Calculated properties

InGaAl2PAs3 (space group Amm2), Hg substituting for Al, 1 in 8 by DFT (PBEsol) → unit-cell parameter a 4.052 Å, unit-cell parameter b 8.131 Å, length of lattice vector c 11.49 Å, average distance from the dopant site to its 4 nearest neighbors 2.581 Å, atomic volume change ΔΩ/Ω_0 0.983 %
WMoGe2Si2 (space group C2/m), (100) surface, 12.1 Å film by DFT (PBE) → workfunction 4.47 eV
SnGe4Si (space group P3m1), (11-20) surface, 8.3 Å film, hydrogen-capped by r²SCAN+D3(BJ)-ATM → E_surf with the bulk solid and H2 molecules as reference states 0.317 J m-2
Mg2SnSiN4 (space group I-4), (100) surface, 11.8 Å film by DFT (PBE) → workfunction 5.33 eV
cadmium zinc oxide (CdZnO2) (space group R3m), Ag incorporated on the Cd sublattice, 1 in 7 by DFT (PBEsol) → total spin moment m_s of the cell 1.074 μ_B, highest spin moment of any atom 0.257 μ_B
Y-Ni-Rh compound YNi3Rh2 (space group P6/mmm) by DFT (PBE) → magnetic moment per atom 0.30 μB per atom
C, P substituting for C in a sheet, 12.5% P by revTPSS → calculated width of the largest electronic gap close to E_F 0.384 eV, calculated energy of the lowest unoccupied state relative to the highest occupied state 0.165 eV
Au-In-Sn compound Au2In3Sn (space group R3m), (11-20) surface, 7.0 Å film by DFT (PBEsol) → E_surf 0.68 J m-2
KLuS2 (potassium lutetium sulfide) (space group R-3m) by DFT (PBE) → calculated band gap E_g 2.35 eV; vs expt.: optical gap 4.03 eV (at room temperature, by photoluminescence excitation, on Eu-doped single-crystalline platelets)
tungsten molybdenum selenide (WMoSe4) (space group Cc), two-dimensional (2D) nanosheet, 2 layers by PBE+D3(BJ) (remark: doubtful) → ionization energy 5.00 eV
NbPO5 (space group P4/nmm) by SevenNet-l3i5+D3(BJ) (machine-learned potential) → V/N 12.4 Å³/atom; vs expt.: NbPO5 (P4/n): volume 11.97 Å³/atom (diffraction)
half-Heusler LiInSn (space group F-43m) by DFT (PBE) → density of states N(E) averaged over approximately E_F ± 0.4 eV 0.125 states/eV per atom
Ce2TeI2 (space group R-3m), two-dimensional (2D) nanosheet, 1 layer by PBE+D3(BJ) → magnetic moment per atom 0.48 μB per atom
ZrO2 (zirconia), film with its surfaces parallel to the (010) planes, about 8 Å thick, with Sn for the outermost Zr by TPSS → calculated band gap E_g 1.83 eV
copper arsenide (Cu2As) (space group P4/nmm), P incorporated on the As sublattice, 25% P by revPBE → density of states N(E) averaged over approximately E_F ± 0.4 eV 0.316 states/eV per atom
MoSSe (space group P-3m1) by MACE-MPA-0+D3(BJ) (machine-learned potential) → heat of formation -0.83 eV/atom
TaRu2Al (space group P4/mmm), Ag substituting for Ru, 1 in 16 by revPBE (remark: doubtful: it includes the strain energy of another functional's geometry) → substitution energy E_sub 2.41 eV
Sn3Ge6Se2S4Te3 (space group Cm) by PET-OMAD-S (machine-learned potential) → isotropic shear modulus μ (Hill approximation) 21.10 GPa, isotropic Young's modulus in the Voigt–Reuss–Hill (VRH) scheme 53.72 GPa, max. Γ phonon freq. (computed cell) 223.5 cm⁻¹, enthalpy of mixing ΔH_mix from the P3m1 end members SnGe2Se2Te and SnGe2S2Te 1.752 meV/atom, Poisson's ratio (Voigt–Reuss–Hill average) 0.273, aggregate compressional wave velocity V_P 3.446 km/s
CuSeS (space group Pca21), (100) surface, 12.0 Å film by DFT (PBE) → density of states N(E) averaged over approximately E_F ± 0.2 eV 0.568 states/eV per atom
AlGa3Te2SeS (space group P3m1) by DFT (LDA) → effective mass of electrons 0.16 mₑ
SnPb2S3 (space group Immm), (001) surface, 12.4 Å film by PET-OMAD-S (machine-learned potential) → E_surf 0.36 J m-2
AsPTe3, neutral Te vacancy (next to 3 P) in a sheet, 30-atom cell by DFT (LDA) → calculated energy of the lowest unoccupied state relative to the highest occupied state 0.157 eV
RbKAl2F8 (space group Cmmm), Ge substituting for Al, 1 in 4 by DFT (PBEsol) (remark: doubtful) → substitution energy E_sub 6.62 eV
Sc2Ge2Te5 (space group P-3m1) by rVV10 → unit-cell parameter a 4.234 Å, length of lattice vector c 17.25 Å